Ba2Bi2O5 (space group No. 62) was studied in r2SCAN meta-GGA, where its E_f equals -2.1 eV atom⁻¹.

The (10-12) surface of KWO3 (space group P63/mmc) was studied in r2SCAN meta-GGA, where its γ_surf equals 1.1 J m-2.

Within r2SCAN meta-GGA, LiPd3RhZn3 (space group No. 166) is found to have an E_f of -0.6 eV atom⁻¹.

A neutral sulfur vacancy (V_S) in Ca15PoS14 (space group No. 71) (S-rich conditions) was studied in r2SCANh, where its formation enthalpy equals 5.4 eV.

Within r2SCAN+rVV10, the (10-12) facet of As3B4S4 (space group No. 147) is found to have a γ_surf of 0.5 J m-2.

Ga2Se5Sr2 (space group No. 61) was studied in HSE06 hybrid DFT, where its computed bandgap equals 2.8 eV.

Within HSE06 hybrid DFT, O8RbSbTa2 (space group No. 13) is found to have a computed smallest direct band-gap energy Eg,dir of 4.30 eV.

Within r2SCAN meta-GGA, the (100) surface of CdAl2SnAs4 (space group I-4) is found to have a γ_surf of 0.8 J m-2.

Within the study of adsorption in HSE06 (starting from r2SCAN's structures), the (010) surface of alpha-Mg2V2O7 (space group P21/c) is found to have a ΔE_ads(OH) at the HSE06 level of 2.38 eV.

Within r2SCAN meta-GGA, Hf5N12Ta3 (space group No. 148) is found to have a shear modulus of elasticity of 113 GPa and a Young's modulus of 296 GPa.

Within HSE06 hybrid DFT, LiClF4 (space group I-4) is found to have a computed smallest direct band-gap energy Eg,dir of 5.76 eV.

Within r2SCAN+rVV10, LaSCl (lanthanum sulfide chloride) (space group No. 14) is found to have a volume of 29 Å3/atom. As measured, LaSCl (Pbcm) has a volume of 28.01 Å³/atom (diffraction).

C4O2Ti5 (space group No. 166) was studied in r2SCAN meta-GGA, where its volume equals 11 Å3/atom.

Al2GeN4Zn (space group No. 121) was studied in G₀W₀@r2SCAN, where its computed Eg^G₀W₀ equals 4.63 eV.

NScTi (space group No. 12) was studied in r2SCAN meta-GGA, where its computed bandgap equals 0.0 eV.

Within HSE06 hybrid DFT, AlH3 (space group Fd-3m) is found to have an E_f of 0.0 eV atom⁻¹. As measured, it has a formation enthalpy of -8.001 kJ/mol (powder, DSC).

Ag2GeS4Sr (space group No. 23) was studied in r2SCAN+rVV10, where its shear modulus of elasticity equals 20 GPa and its Young's modulus equals 53 GPa.

P2S3SnZn4 (space group No. 119) was studied in HSEsol, where its computed bandgap equals 2.2 eV.

Al4GaO16Sc5Zn (space group No. 11) was studied in r2SCAN meta-GGA, where its density ρ equals 4.20 g/cm3 and its cohesive energy (E_coh) equals 6.43 eV atom⁻¹.

Al7Na2P9Zn2 (space group No. 156) was studied in r2SCAN+rVV10, with faces that a learned potential relaxed and DFT didn't, where its E_f (5 nm NP, from slabs relaxed by MLIP, not DFT) equals -0.493 eV atom⁻¹.

Within r2SCAN+rVV10, the (0001) facet of Cu9K (space group No. 147) is found to have an E_vac − EF of 2.7 eV.

Within r2SCAN+rVV10, the (111) facet of brannerite-type magnesium metavanadate (space group No. 12) is found to have a γ_surf of 0.9 J m-2.

The (110) surface of BeF2 (space group C2/m) was studied in r2SCAN+rVV10, where its γ_surf equals 0.5 J m-2.

InAsO4 (indium arsenate) (space group No. 63) was studied in r2SCAN+rVV10, where its conduction-band density of states effective mass equals 0.30 m_e, its m*_DOS,h equals 2.29 m_e, its smallest vertical gap to the next band up among states near the conduction band edge equals 3.12 eV, its lightest principal electron mass equals 0.28 m_e, its heaviest principal electron mass equals 0.34 m_e and its abs(Ec↑ − Ec↓) equals 0.00 eV.